DFT results

## trigonal MnVAsP [P3m1], pressurized to 6 GPa
optB86b-vdW results
density of states within about 0.2 eV of the Fermi level: 0.711 states/eV per atom
mean Fermi velocity: 2.270 10⁵ m/s
spin polarisation near the Fermi level: 10.12 %
largest spin moment on one atom: 1.597 μB

## trigonal AlBN2 [P-3m1], pressurized to 4.5 GPa
PBE+D3(BJ) results
volume: 11 Å³ per atom

## hexagonal Sr2Ag2AsBi [P-6m2]
DFT (PBE) results
lattice constant a: 4.772 Å
lattice constant c: 8.617 Å
density: 6.594 g/cm³
mean distance to the nearest neighbour: 2.981 Å

## CaLaTa2O6 [Fm-3m]
BLYP results
density of states within about 0.2 eV of the Fermi level: 0.300 states/eV per atom

## hexagonal ZrNi2Sb [P63/mmc]
SevenNet-0 (machine-learned potential) results
lowest optical phonon at the zone centre (negative if imaginary): 72.92 cm⁻¹

## In2NAs [R3m], -1.5% biaxial strain in the (11-20) plane
DFT (PBE) results
remark: doubtful
mean Fermi velocity: 3.683 10⁵ m/s

## MoSi2-type Au2Al [I4/mmm], [001] axis strained by -3%, remaining dimensions unchanged
DFT (PBEsol) results
density of states within about 0.2 eV of the Fermi level: 0.247 states/eV per atom
mean Fermi velocity: 11.27 10⁵ m/s
energy relative to the unstrained cell: 11.31 meV/atom
uniaxial stress, positive in tension: -7.678 GPa

## orthorhombic HfSn2SiO8 [Cmm2], [010] axis strained uniaxially by -1.5%
r2SCAN+rVV10 results
theoretical smallest direct gap: 2.676 eV

## hexagonal Ru2B3 [P63/mmc], ε_biax = +1% in the (10-10) plane
PW91 results
density of states within about 0.2 eV of the Fermi level: 0.220 states/eV per atom

## orthorhombic alumina [Pna21], +3% shear, axes [001] and [010]
PET-MAD-S 1.6 (machine-learned potential) results
energy relative to the unstrained cell: 2.887 meV/atom
shear stress: 3.367 GPa

## trigonal HfZr3Ti2N6 [P-3m1], [11-20] axis strained uniaxially by +3%
DFT (PBEsol) results
lattice constant a: 3.150 Å
lattice constant c: 15.19 Å
density: 7.902 g/cm³
mean distance to the nearest neighbour: 2.185 Å
shortest distance from N to its first shell of neighbours: 2.137 Å
longest distance from N to its first shell of neighbours: 2.298 Å

## hexagonal Au2MgInSn [P-6m2]
MACE-MPA-0 (machine-learned potential) results
bulk modulus: 60 GPa

## trigonal WSTe [P-3m1], ε_biax = -0.75% in the (0001) plane
DFT-LDA results
energy relative to the unstrained cell: 1.822 meV/atom
mean in-plane stress, positive in tension: -1.814 GPa

## rhombohedral PbGeBiAs [R3m]
rev-vdW-DF2 results
volume: 29 Å³ per atom

## monoclinic SnSiGe2 [Pm]
DFT (PBEsol) results
shortest distance from Sn to its first shell of neighbours: 2.598 Å
longest distance from Sn to its first shell of neighbours: 2.657 Å

## trigonal FeVO2F4 [P31]
PBE+U results
formation energy: -2.5 eV per atom

## tetragonal CoPt2Ni3Si6 [P4mm]
SevenNet-l3i5 (machine-learned potential) results
volume: 13 Å³ per atom

## hexagonal Ag3Sb [P63/mmc]
r2SCAN meta-GGA results
density: 8.784 g/cm³
mean distance to the nearest neighbour: 2.784 Å
lattice constant a: 4.803 Å
lattice constant c: 8.428 Å
mean distance from the Ag site to its first shell of neighbours: 3.040 Å
experiment: Ag3Sb (dyscrasite): density 9.74 g/cm³

## rhombohedral Mn2SeTe [R3m], magnetic moments reversed on every other (10-10) plane
DFT-LDA results
magnetic moment: 0.0 μB per atom

## Mg5Zn3S8 [R3m]
DFT (PBEsol) results
theoretical smallest direct gap: 1.196 eV

## orthorhombic CsNbWO6 [Imma], ε_biax = +4.5% in the (100) plane
DFT (PBEsol) results
theoretical band gap: 2.6 eV
experiment: unstrained CsNbWO6 (alloy, Fd-3m): band gap 3.5 eV (diffuse reflectance)

## HfZr3C2N2 [Cm], +1.5% biaxial strain in the (100) plane, other dimensions held
DFT (PBE) results
mean distance to the nearest neighbour: 2.328 Å
shortest distance from Zr to its first shell of neighbours: 2.331 Å
longest distance from Zr to its first shell of neighbours: 2.381 Å

## tin monoxide, sheet
TPSS results
theoretical band gap: 2.5 eV

## tetragonal lead tetrafluoride [I4/mmm], pressurized to 2 GPa
PBEsol+D3(BJ) results
volume: 13 Å³ per atom
experiment: PbF4 (I4/mmm) at ambient pressure: volume 14.48 Å³/atom (diffraction)

## tetragonal ZnGaAlSe4 [I-4], pressurized to 0.5 GPa
r2SCAN meta-GGA results
remark: without LO-TO splitting
highest zone-center phonon: 371 cm⁻¹

## trigonal NaInBr4 [P3m1], [11-20] axis strained by -1.5%, remaining dimensions unchanged
PBE+D3(BJ) results
remark: without LO-TO splitting
highest zone-center phonon: 184 cm⁻¹

## tetragonal W5Mo2 [I4/mmm], ε_biax = +2.4% in the (001) plane
r2SCAN meta-GGA results
theoretical band gap: 0.0 eV

## trigonal SnZn5S6 [P3m1]
MACE-MPA-0+D3(BJ) (machine-learned potential) results
remark: without LO-TO splitting
highest zone-center phonon: 338 cm⁻¹

## rhombohedral CuSnSb2 [R3m]
PET-OMat-S (machine-learned potential) results
shear modulus (Hill average): 11.31 GPa
Young's modulus (Hill average): 31.26 GPa
elastic constant C11: 64.06 GPa
elastic constant C12: 43.06 GPa
elastic constant C13: 27.95 GPa
elastic constant C33: 69.48 GPa

## orthorhombic ScB3N4 [Imm2], pressurized to 3 GPa
rev-vdW-DF2 results
lattice constant a: 2.630 Å
lattice constant b: 9.611 Å
lattice constant c: 5.318 Å
density: 3.296 g/cm³
mean distance to the nearest neighbour: 1.523 Å

## rhombohedral phosphorus triiodide [R-3]
GLLB-SC results
electron effective mass: 0.79 electron masses

## rhombohedral B2NP [R3m]
DFT (PBE) results
bulk modulus: 213 GPa